DFT results

NaAgCl2 in P4/mmm, #123, 1 + 1 superlattice
functional: GGA-PBEsol
formation energy: -1.13 eV per atom

YIrAl in Imma, #74
functional: SevenNet-0 (machine-learned potential)
formation energy: -0.90 eV per atom

NbW2CrP2 in P4mm, #99
functional: rev-vdW-DF2
remark: doubtful: it includes the strain energy of another functional's geometry
formation energy: -0.27 eV per atom

Mg3Sb2As2P2 in P-42m, #111, 2 + 2 superlattice
functional: r²SCAN
formation energy: -0.18 eV per atom

TaS2, sheet
functional: PET-OMat-S (machine-learned potential)
remark: doubtful: it includes the strain energy of another functional's geometry
formation energy: -1.04 eV per atom

Cd3ZnS2Se2 in Pm, #6
functional: PET-MAD-S 1.6 (machine-learned potential)
formation energy: -0.80 eV per atom

CsKNa2Au4 in Pmmm, 1 + 1 superlattice
functional: MACE-MPA-0 (machine-learned potential)
formation energy: -0.26 eV per atom

C15 HfCo2 in Fd-3m, #227
functional: optB88-vdW
remark: doubtful: it includes the strain energy of another functional's geometry
formation energy: -0.40 eV per atom
measured: formation enthalpy = -118.2 kJ/mol (298 K, direct synthesis calorimetry)

Zr2Ta2Si3Ge in Pm, #6
functional: optB88-vdW
remark: doubtful: it includes the strain energy of another functional's geometry
formation energy: -0.30 eV per atom

KSnSb in P6_3mc, #186
functional: r²SCAN
formation energy: -0.43 eV per atom

LiMgAs in P4/nmm, #129
functional: GGA-PBEsol
formation energy: -0.68 eV per atom

FeCoPdPtB4 in Pm, #6, 1 + 1 superlattice
functional: LDA
formation energy: -0.26 eV per atom

Li3PS4 in I-42m
functional: GGA-PBE
formation energy: -0.94 eV per atom

Cs2Ta2Se3S3 in P3m1, #156, 1 + 1 superlattice
functional: GGA-PBEsol
formation energy: -1.07 eV per atom

La2Bi in I4/mmm, #139
functional: GGA-PBEsol
formation energy: -0.78 eV per atom

dibismuth triselenide, 2D slab
functional: SevenNet-l3i5+D3(BJ) (machine-learned potential)
formation energy: -0.34 eV per atom

VCrS4 in I-4, 1 + 1 superlattice
functional: GGA-PBE
formation energy: -0.50 eV per atom

NiVPt in P4/nmm, #129, 1 + 1 superlattice
functional: RPBE
remark: doubtful: it includes the strain energy of another functional's geometry
formation energy: 0.15 eV per atom

Sc4AlInN6 in Pmmm, 1 + 1 superlattice
functional: GGA-PBE
formation energy: -1.33 eV per atom

MgCdHg2Te4 in Pm, #6, 1 + 1 superlattice
functional: GGA-PBE
formation energy: -0.43 eV per atom

MoWO6 in R-3m, #166, 2 + 2 superlattice
functional: revPBE
formation energy: -1.96 eV per atom

PtPdTe2Se2 in P2, 2 + 2 superlattice
functional: rSCAN
remark: doubtful: it includes the strain energy of another functional's geometry
formation energy: -0.34 eV per atom

InGaAl2O6 in Pm, #6, 2 + 2 superlattice
functional: SevenNet-0 (machine-learned potential)
formation energy: -2.30 eV per atom

Zn2SeS in Cm
functional: GGA-PBEsol
formation energy: -0.73 eV per atom